Computed values

We ran DFT-PBEsol on CaRh3Sn2 (space group P6mm, hexagonal) (remark: without LO-TO splitting) and found that its top zone-centre optical mode is 253 1/cm.
We ran M06-2X on HfHgS2 (space group P3m1) and found that its calculated minimum direct band gap is 2.644 eV.
We ran DFT-PBEsol on Pt4Ag (space group C2/m, monoclinic) and found that its lattice constant a is 4.780 Å, its unit-cell edge length b is 2.755 Å, its cell parameter along the c axis is 11.70 Å, its ρ_calc is 19.32 g cm⁻³, its ⟨d_NN⟩ is 2.755 Å and its average bond length from Ag to its 12 closest atoms is 2.801 Å.
When W2SO5 (space group P4mm, tetragonal) ((110) biaxial strain, ε = +0.5%) is calculated with DFT-HSE06, the calculated VBM–CBM gap is 1.7 eV.
When Ti3W3Si4 (space group Amm2, orthorhombic) is calculated with HISS, the mean density of states in a window of roughly ±0.2 eV centred on E_F is 0.416 states/eV per atom.
When AgSc4Zr (space group P4/mmm, tetragonal) is calculated with DFT-HSE06, the mean density of states in a window of roughly ±0.2 eV centred on E_F is 0.894 states/eV per atom.
We ran DFT-HSE06 on RhCu3 (space group Pmm2, orthorhombic) and found that its calculated VBM–CBM gap is 0.0 eV.
When Ga2BP3 (space group I-4m2) is calculated with PET-OMAD-S (machine-learned potential) (remark: without LO-TO splitting), the top zone-centre optical mode is 644 1/cm.
When Na4BaSb2 (space group R-3m) is calculated with DFT-PBEsol, the B_0 is 24 GPa.
We ran DFT-r2SCAN on ZrSi2 (space group Cmcm) and found that its lattice constant a is 3.690 Å, its unit-cell edge length b is 14.86 Å, its cell parameter along the c axis is 3.665 Å, its ρ_calc is 4.871 g cm⁻³ and its ⟨d_NN⟩ is 2.571 Å. As measured, it has a = 3.706, b = 14.735, c = 3.672 Å (diffraction, on the paper's own axes) and a density of 4.9 g/cm³ (theoretical density).
When GeSi4 (space group Imma, orthorhombic) is calculated with DFT-PBEsol, the isotropic aggregate V_S is 4.467 km s⁻¹ and the elastic-constant Debye temperature T_D is 537.6 K.
When Sc3Zn2Ga (space group P4/mmm, tetragonal) is calculated with SevenNet-0 (machine-learned potential), the elastic constant C44 is 19.05 GPa, the ν_VRH is 0.416, the longitudinal wave velocity of the polycrystalline aggregate is 4.318 km s⁻¹, the isotropic aggregate V_S is 1.635 km s⁻¹ and the elastic-constant Debye temperature T_D is 206.9 K.